First-principles data

With DFT-r2SCAN, we obtain for CaMnC (space group P42/nnm) a volume of 17.5 Å³/atom. Calculations on FeGa4 (space group Im-3m, No. 229) with DFT-r2SCAN yield a volume of 17.0 Å³/atom. Calculations on PdPt4 (space group Immm) with DFT-PBEsol yield a volume of 14.9 Å³/atom. Calculations on Nd2Mn3FeSi4 (space group P-4m2, No. 115) with DFT-r2SCAN yield a volume of 17.2 Å³/atom. With HSEsol, we obtain for Al4SbAs3 (space group P-43m, No. 215) a volume of 24.0 Å³/atom. With DFT-r2SCAN, we obtain for CaIn2O4 (space group Fd-3m, No. 227) a volume of 14.3 Å³/atom. Calculations on BaSrHfZrO6 (space group F-43m, No. 216) with r2SCAN+rVV10 yield a volume of 14.3 Å³/atom. With DFT-r2SCAN, we obtain for HfZr2O (space group C2/c) a volume of 17.7 Å³/atom. Calculations on Cs2Mg3SnP4 (space group Cm) with r2SCAN+rVV10 yield a volume of 27.6 Å³/atom. With DFT-PBEsol, we obtain for LiBa2Ag3Bi4 (space group P-4m2, No. 115) a volume of 28.1 Å³/atom. Calculations on hashemite (BaCrO4) with DFT-r2SCAN yield a volume of 15.4 Å³/atom. As measured, it has a volume of 15.38 Å³/atom (diffraction). Calculations on 1T-TiTe2 with r2SCAN+D4 yield a volume of 27.7 Å³/atom. When it is measured, the volume is 26.76 Å³/atom (diffraction). Calculations on DyCuSn2 (space group P4/nmm, No. 129) with DFT-r2SCAN yield a volume of 22.2 Å³/atom. With r2SCAN+rVV10, we obtain for KSn4S8 (space group C2/m, No. 12) a volume of 28.2 Å³/atom. With optB86b-vdW, we obtain for GeSb4S4 (space group P-3m1) a volume of 24.9 Å³/atom. Calculations on BiAsTeSe2 (space group R3m, No. 160) with optB88-vdW yield a volume of 28.4 Å³/atom. Calculations on LaHfSbO6 (space group P312) with r2SCANh yield a volume of 14.3 Å³/atom. With DFT-r2SCAN, we obtain for RbAgPS3 (space group P21/c) a volume of 26.8 Å³/atom. Calculations on Na3In2Sn (space group P2_1/m, No. 11) with DFT-r2SCAN yield a volume of 26.3 Å³/atom. Calculations on CuAl3As2Te2 (space group P-4m2, No. 115) with r2SCAN+rVV10 yield a volume of 24.8 Å³/atom. With r2SCAN+rVV10, we obtain for patronite VS4 a volume of 21.0 Å³/atom. Measurements on it find a volume of 20.99 Å³/atom (diffraction). With HSE06+D3, we obtain for Sn5Te6 (space group R-3m) a volume of 29.9 Å³/atom. With DFT-r2SCAN, we obtain for mullite-type BiMn2O5 a volume of 11.6 Å³/atom. Experimentally, it has a volume of 11.59 Å³/atom (diffraction). Calculations on Y4AuTe3 (space group R-3m) with r2SCAN+rVV10 yield a volume of 28.2 Å³/atom. Calculations on MoIr2 (space group Pnma) with DFT-r2SCAN yield a volume of 14.5 Å³/atom. With DFT-r2SCAN, we obtain for Ti2VMo2 (space group R-3m, No. 166) a volume of 15.4 Å³/atom. Calculations on ScFeGe2 (space group Pbam) with DFT-r2SCAN yield a volume of 15.7 Å³/atom. Calculations on GaAlAsP (space group R3m, No. 160) with DFT-r2SCAN yield a volume of 21.6 Å³/atom. With HSEsol, we obtain for cubic GaAs a volume of 22.3 Å³/atom. When it is measured, the volume is 22.59 Å³/atom (diffraction). With r2SCAN+rVV10, we obtain for CaSb4Te7 (space group P-3m1, No. 164) a volume of 32.9 Å³/atom. Calculations on Ag2CdSiTe3S (space group Cm, No. 8) with HSE06+D3 yield a volume of 27.5 Å³/atom. With DFT-r2SCAN, we obtain for HfGaGe (space group Cmcm, No. 63) a volume of 17.6 Å³/atom.